Simulation summary

| Formula | Symmetry | Case | Functional | Remark | Result | experimental value |
|---|---|---|---|---|---|---|
| LuOBr | P4/nmm | (001) surface, ending in Br over Lu, from the bulk band edges | r2SCAN+rVV10 | - | ionization energy 7.37 eV | - |
| FeIr3 | I4/mmm | (001) face, terminated by 2 Ir, with FeIr beneath and, on the other side, FeIr-terminated, with 2 Ir beneath | DFT (r2SCAN) | - | mean specific surface energy 3.08 J/m^2; mean direction-averaged surface stress (tensile positive) 3.7 N/m | - |
| ZrTaSb | I4/mmm | (001) face, Zr-terminated, with Sb beneath | DFT (r2SCAN) | - | vacuum work function 3.19 eV | - |
| α-quartz silicon(IV) oxide | - | pair made of aluminum replacing silicon and gallium replacing silicon | hybrid DFT (HSE06) | - | ε(-/0) − Ev 1.20 eV; Ec − ε(-/0) 6.59 eV; ε(2-/-) − Ev 3.39 eV; Ec − ε(2-/-) 4.39 eV | - |
| L21 Co2VAl | - | (111) face, terminated by a half layer of Al, with Co beneath | DFT (r2SCAN) | - | surface formation energy 3.14 J/m^2 | - |
| carborundum | - | migration of the indium interstitial, 3C, q=+3 | hybrid DFT (HSE06) | this method missed its lab check | Em (3D) 3.70 eV | - |
| Ca3In2As4 | Pnnm | (110) face, As-terminated, with In, Ca and As beneath | r2SCAN+rVV10 | - | half the trace of the surface stress tensor (tensile positive) 0.1 N/m | - |
| 3R-indium(II) selenide | - | fluorine replacing selenium, at (0, 0, 0.28) on Wyckoff site 3a, growth optimized to form this defect | r2SCAN+rVV10 with HSE06 band edges | further charges may be stable | midgap formation energy 1.08 eV | - |
| HgCd2O3 | R-3m | oxygen-site vacancy, Wyckoff position 3b (0, 0, 0.5), chemical potentials fixed by the host's decomposition products | r2SCAN with HSE06 band edges | further charges may be stable | midgap formation energy 0.29 eV | - |
| Nb2(PO4)3 | C2/c | - | DFT (r2SCAN) | - | volume per atom 14.5 Å³ per atom | Nb2(PO4)3 (R-3c): volume 14.21 Å³/atom (diffraction) |
| Cu2InGaS4 | I-4 | (110) face, S-terminated, with CuGa beneath, from the bulk band edges | hybrid DFT (HSE06) | - | conduction band minimum below the vacuum level 4.31 eV | - |
| 4H-zinc(II) sulfide | - | aluminum replacing zinc, 2a site at (0, 0, 0) | r2SCAN with HSE06 band edges | - | ε(0/+) − Ev 3.37 eV; Ec − ε(0/+) 0.04 eV | ZnS (phase not stated): defect level below the conduction band 180 meV, or 0.18 eV (for Al, donor), defect level below the conduction band 0.1 eV (for Al, donor, Al on Zn site) |
| Pb2SmAl3O8 | Pn-3m | O vacancy, site 8e at 0.14 0.14 0.14 | r2SCAN with HSE06 band edges | The perfect crystal gains by a distortion that a defect or a carrier set off in another calculation, so it is probably unstable at 0 K, and these numbers are for the undistorted form; 4f levels left out | ε(+/2+) − Ev 1.93 eV; Ec − ε(+/2+) 2.14 eV; ε(0/+) − Ev 2.34 eV; Ec − ε(0/+) 1.73 eV; ε(-/0) − Ev 3.81 eV; Ec − ε(-/0) 0.27 eV | - |
| GdAg2In | Fm-3m | (100) face, terminated by a half layer of Ag, with GdIn beneath | DFT (r2SCAN) | - | half the trace of the surface stress tensor (tensile positive) 1.1 N/m | - |
| CaAu2F12 | P-4m2 | - | r2SCAN+rVV10 | - | E_exf per unit area 10.0 meV/Å²; exfoliation energy 24 meV atom⁻¹; exfoliation energy relative to a lower-energy bulk stacking 10.4 meV/Å²; ionization potential of the 2D sheet 10.28 eV | - |
| aluminium oxide | C2/m | migration of the tin interstitial, θ-phase, q=0 | hybrid DFT (HSE06) | - | Em along [0 1 0] 0.49 eV | - |